## delta2-molybdenum mononitride
GGA-PBE results
remark: doubtful: it includes the strain energy of another functional's geometry
formation energy: -0.13 eV per atom
experimental value: MoN (phase not stated): formation enthalpy = -70 kJ/mol

## GeInSbTe4, 2D sheet
GGA-PBE results
formation energy: -0.14 eV per atom

## MgSnAs2 in R3m
LDA results
formation energy: -0.22 eV per atom

## Co3Pt2Si10 in C2/m
GGA-PBEsol results
formation energy: -0.56 eV per atom

## HfMoTiN3 in Imm2
GGA-PBE results
remark: doubtful: it includes the strain energy of another functional's geometry
formation energy: -1.33 eV per atom

## NbVN2 in P-6
PET-OMat-S (machine-learned potential) results
formation energy: -1.13 eV per atom

## B1 scandium antimonide
r²SCAN results
formation energy: -1.13 eV per atom
experimental value: formation enthalpy = -1.161 eV/atom (298 K, direct synthesis calorimetry)

## Li2BiNbO6 in R-3
GGA-PBEsol results
formation energy: -1.97 eV per atom

## Mn2CoPd in P4/mmm
SevenNet-l3i5 (machine-learned potential) results
formation energy: -0.16 eV per atom

## Al4PN3 in Cm
WC results
remark: doubtful: it includes the strain energy of another functional's geometry
formation energy: -1.00 eV per atom

## LaZn in Pm-3m
GGA-PBEsol results
formation energy: -0.28 eV per atom
experimental value: formation enthalpy = -59.99 kJ/mol (powder, 298 K, solution calorimetry in liquid tin)

## Er3Cr3Ge2As in P21/m
GGA-PBE results
formation energy: -0.51 eV per atom

## Hf3Zr2CN4 in R3m
GGA-PBE results
formation energy: -1.62 eV per atom

## Li2HgI4 in I-4
revPBE+D3(BJ) results
formation energy: -1.16 eV per atom

## AgTlVO4 in Pnma
PBE+U results
formation energy: -1.54 eV per atom

## ZrSn2O in Cmmm
AM05 results
remark: doubtful: it includes the strain energy of another functional's geometry
formation energy: -0.65 eV per atom

## BaSrCuO3 in Imm2
r²SCAN results
remark: doubtful: it includes the strain energy of another functional's geometry
formation energy: -2.20 eV per atom

## B2NSb in R3m
PET-MAD-S 1.6 (machine-learned potential) results
formation energy: 0.74 eV per atom

## potassium hexachlorostannate(IV) in P21/c
SCAN results
remark: doubtful: it includes the strain energy of another functional's geometry
formation energy: -1.71 eV per atom
experimental value: K2SnCl6 (cubic, Fm-3m): formation enthalpy = -1482 kJ/mol

## SrPbPI in Pmm2
LDA results
remark: doubtful: it includes the strain energy of another functional's geometry
formation energy: -0.67 eV per atom

## cadmium chromium sulfide thiospinel, in the ferromagnetic phase
LAK results
remark: doubtful: it includes the strain energy of another functional's geometry
formation energy: -1.06 eV per atom

## Li2NbOsO6 in R3
RPBE results
remark: doubtful: it includes the strain energy of another functional's geometry
formation energy: -1.74 eV per atom

## LaAu3GaAl in P2/m
GGA-PBEsol results
remark: doubtful: it includes the strain energy of another functional's geometry
formation energy: -0.64 eV per atom

## Sr2ZrTiO6 in P4/mmm
r²SCAN results
formation energy: -3.53 eV per atom

## PtSnSe in P213
GGA-PBE results
formation energy: -0.56 eV per atom

## TiP-type zirconium monophosphide
GGA-PBEsol results
formation energy: -1.49 eV per atom

## Pd3AgCuIn in P3m1
LDA results
formation energy: -0.26 eV per atom

## Mg2Zn2S3Se in P3m1
PW91 results
formation energy: -1.11 eV per atom

## Pb3HgS3Se in Pm
PET-OMat-S+D3(BJ) (machine-learned potential) results
formation energy: -0.38 eV per atom

## HfZr2NbO8 in Cm
LDA results
remark: doubtful: it includes the strain energy of another functional's geometry
formation energy: -3.54 eV per atom

## LaSbFe2O6 in R32
GGA-PBEsol results
formation energy: -1.83 eV per atom

## Ga5ScN6 in R3
GGA-PBEsol results
formation energy: -0.75 eV per atom